Simulation summary

| Crystal | Space group | Functional | Compression modulus [GPa] | experiment |
|---|---|---|---|---|
| Pt2Mg3 | P-3m1 | r²SCAN | 95 | - |
| NbTaY₂Si₂ | #115 | r²SCAN | 110 | - |
| Y3Ni4As4 | Immm | PET-OMat-S (machine-learned potential) | 108 | - |
| Mg2Ni | I4/mcm | PET-OMat-S (machine-learned potential) | 61 | - |
| Fe14MnCo | I4/mmm | MACE-MPA-0 (machine-learned potential) | 183 | - |
| chromium dinitride (CrN₂) | #187 | SevenNet-l3i5 (machine-learned potential) | 341 | CrN2 (P63/mmc): bulk modulus 286 GPa (in situ high-pressure X-ray diffraction) |
| Pt₄ScBa₃ | #123 | PBEsol | 70 | - |
| AlMoTi₂ | #123 | PBEsol | 146 | - |